Computed values

trigonal B2NP(11-20) surface (P3m1), 5.8 Å thick film by HSE06@PBE → calculated bandgap energy 1.6 eV
monoclinic Si4C3Ge(010) surface (Cm), 8.1 Å thick film by PBE+D3 → calculated bandgap energy 0.5 eV
hexagonal MoSSe (P6_3mc), 2D form, 1L nanosheet by LDA → calculated bandgap energy 1.7 eV; vs lab value: MoSSe (P3m1): optical gap 1.78 eV (film, 1 layer, 0 K, photoluminescence of the neutral exciton)
cubic RuGe(110) surface (Pm-3m), 8.5 Å thick film by rev-vdW-DF2 → calculated bandgap energy 0.0 eV; vs lab value: bulk RuGe (B20 cubic, P213): band gap 0.15 eV (ceramic, electrical resistivity)
monoclinic Li2N2S3O3 (C2) by HSE06 → calculated bandgap energy 1.2 eV
rhombohedral TiPS3 (R-3) by HSE03 → calculated bandgap energy 0.0 eV
hexagonal BN (P-6m2), 2D form, 2L by LDA → calculated bandgap energy 4.3 eV; vs lab value: BN (P-6m2): optical gap 5.83 eV (film, 1 layer, UV-vis absorption)
WMoSi4, (100) slab, t_film ≈ 9 Å, surface ∥ parent {110}_tet, V replacing the outermost Mo by PBE → calculated bandgap energy 0.0 eV
monoclinic Bi3SbSe3Te3 (Cm) by HSE06@PBE → calculated bandgap energy 0.6 eV
tetragonal InGaTe5(100) surface (I-4), 11.9 Å thick film by HSE06@PBE → calculated bandgap energy 1.7 eV
rhombohedral Bi2Te3 (R-3m), 2D form, 2L by LDA → calculated bandgap energy 0.6 eV; vs lab value: Bi2Te3 (R-3m): band gap 0.1 eV (film, 2 layers, Scanning tunnelling spectroscopy)
wurtzite ZnS(10-10) surface (P6_3mc), 13.3 Å thick film by PBEsol → calculated bandgap energy 2.1 eV; vs lab value: bulk ZnS (2H, P63mc): band gap 3.91 eV (2 K, gap at Gamma)
trigonal Hf2ZrSe6 (P-31m), 2D form, 4L by optB88-vdW → calculated bandgap energy 0.3 eV
AgBiS2 (R-3m) by revPBE → calculated bandgap energy 0.5 eV; vs lab value: AgBiS2 (cubic distorted rocksalt, Fm-3m): optical gap 0.9 eV (bulk)
BaSr2Ti3O9 (P-3m1) by PBEsol → calculated bandgap energy 1.8 eV
InGaO3 (Cm) by HSE06@PBE → calculated bandgap energy 2.7 eV; vs lab value: InGaO3 (β-Ga2O3 type, C2/m): band gap 3.3 eV (approximate)
Rb2Sn4Cl5Br5 (Cm) by HSE06@PBE → calculated bandgap energy 3.7 eV
orthorhombic Sn2CGe (Pmn2_1) by LDA → calculated bandgap energy 0.0 eV
monoclinic BiSbS3 (P2_1/m), 2D form, 1L nanosheet by PBE+D3(BJ) → calculated bandgap energy 0.8 eV
ZnSnO3 (C2/m) by HSE06@PBE → calculated bandgap energy 3.0 eV; vs lab value: ZnSnO3 (R-3): optical gap 3.7 eV (at an unstated temperature, by optical absorption)
orthorhombic Si2N2O(010) surface (Cmc2_1), 8.2 Å thick film by HSE06@PBE → calculated bandgap energy 4.5 eV
α-GeS, 2D form, 3L by HSE06@PBE → calculated bandgap energy 2.0 eV; vs lab value: GeS (Pnma): band gap 1.6 eV (nanostructure, 60 layers, absorption edge)
cubic Li2TaNbO6 (Fm-3m) by LDA → calculated bandgap energy 2.0 eV
half-Heusler HfPtGe (F-43m) by HSE06 → calculated bandgap energy 1.6 eV
BiAlS3 (P3m1), sheet, 1 layer by PBE+D4 → calculated bandgap energy 1.5 eV
Cu2SnBi (P-6m2), (11-20) surface, 4.2 Å film by PBEsol → calculated bandgap energy 0.0 eV
cubic MgZrRuGa(110) surface (F-43m), 9.1 Å thick film by PBE → calculated bandgap energy 0.0 eV
orthorhombic HfSiO4(010) surface (Cmmm), 16.4 Å thick film by HSE06@PBE → calculated bandgap energy 3.4 eV; vs lab value: bulk HfSiO4 (amorphous): band gap 6.0 eV
monoclinic CaCdBr4 (P2/m), 2D form, 1L nanosheet by HSE06@PBE → calculated bandgap energy 4.5 eV
monoclinic Ba2LaSbO6(010) surface (C2/m), 9.1 Å thick film by PBE0@PBE → calculated bandgap energy 4.3 eV
InSb, (10-10) slab, thickness ≈ 12 Å, Bi substituted for the outermost Sb by rVV10 → calculated bandgap energy 0.3 eV
trigonal Cd2SSe(11-20) surface (P3m1), 4.2 Å thick film by PBE0@PBE → calculated bandgap energy 3.9 eV